First-principles data

(11-20)-oriented CdTe2Zn surface [P3m1, #156], slab thickness = 13.3 Å by DFT (LDA) -> conduction band minimum below the vacuum level 3.99 eV
BiSb3Te6 [Pm], sheet, 1 layer by PBEsol+D3 -> calculated energy gap 0.75 eV; vs measured: bulk BiSb3Te6 (alloy, R-3m): band gap = 0.17 eV (FTIR absorption edge)
Ge4SSeTe2 [P21/m, #11] by hybrid DFT (HSE06) -> calculated energy gap 0.67 eV
HfSe4Ta, Se-site Bi (BiSe) (next to 2 Hf and 1 Ta) in a sheet, dopant: Bi, 12.5% by DFT (r2SCAN) -> DOS within ~0.4 eV of E_F 0.368 states/eV per atom